Task: estimate the DFT-PBE result for delta-molybdenum mononitride (No. 186) (at 10 GPa, started as P63mc).
Answer: volume 9.8 Å³/atom
When MoN (P63mc) at ambient pressure is measured, the volume is 10.01 Å³/atom (diffraction).

Q: What does PET-OMAD-S (machine-learned potential) give for yttrium orthoaluminate (No. 74) (-2.25% uniaxial strain along [100])?
A: The volume is 10.0 Å³/atom.
In the lab, unstrained YAlO3 (P63/mmc) shows a volume of 12.34 Å³/atom (diffraction).

Q: What does PET-MAD-S 1.6 (machine-learned potential) give for ScAlN$_{2}$ (No. 123) (at 9 GPa)?
A: The volume is 9.6 Å³/atom.

Task: estimate the PET-OMAD-S (machine-learned potential) result for CsCl-type RbI (Pm-3m).
Answer: volume 41.2 Å³/atom
Experiment gives RbI (Fm-3m) a volume of 49.21 Å³/atom (diffraction).

Task: estimate the PET-OMat-S (machine-learned potential) result for MgCoO$_{2}$ (No. 26).
Answer: volume 12.3 Å³/atom

Q: What does rSCAN give for Ga$_{2}$AlP$_{3}$ (No. 119)?
A: The volume is 20.3 Å³/atom.

Task: estimate the PET-OMat-S (machine-learned potential) result for HfWO5 (C2/m) (Cm order with 86% unlike pairs).
Answer: volume 14.5 Å³/atom

Task: estimate the GFN1-xTB (tight binding) result for SiSn (No. 15) (+1% biaxial strain in the (001) plane).
Answer: volume 26.9 Å³/atom

Task: estimate the GFN1-xTB (tight binding) result for HfTi$_{3}$O$_{8}$ (No. 65) (+1.5% biaxial strain in the (010) plane).
Answer: volume 9.9 Å³/atom

Task: estimate the DFT-PBE result for AgSn (No. 221).
Answer: volume 22.6 Å³/atom

Task: estimate the DFT-PBEsol result for CoV$_{2}$ (No. 225).
Answer: volume 13.7 Å³/atom

Task: estimate the PET-OMat-S (machine-learned potential) result for PtPd$_{2}$NiGe$_{4}$ (No. 6) (+0.5% biaxial strain in the (001) plane).
Answer: volume 16.1 Å³/atom

Q: What does MACE-MPA-0 (machine-learned potential) give for silver antimony telluride (No. 131)?
A: The volume is 28.6 Å³/atom.
As measured, AgSbTe2 (P4/mmm) has a volume of 27.91 Å³/atom (293 K, diffraction).

Task: estimate the DFT-PBEsol result for PZT 50/50 (No. 25) (+1% biaxial strain in the (001) plane).
Answer: volume 13.7 Å³/atom

Task: estimate the PBE+D3(BJ) result for rhombohedral bismuth(III) selenide (No. 166) (+1% biaxial strain in the (0001) plane).
Answer: volume 28.4 Å³/atom
When unstrained Bi2Se3 (R-3m) is measured, the volume is 28.38 Å³/atom (diffraction).

Task: estimate the Stillinger-Weber (force field) result for CdZnSeTe (No. 160) (+1.2% biaxial strain in the (10-10) plane).
Answer: volume 28.2 Å³/atom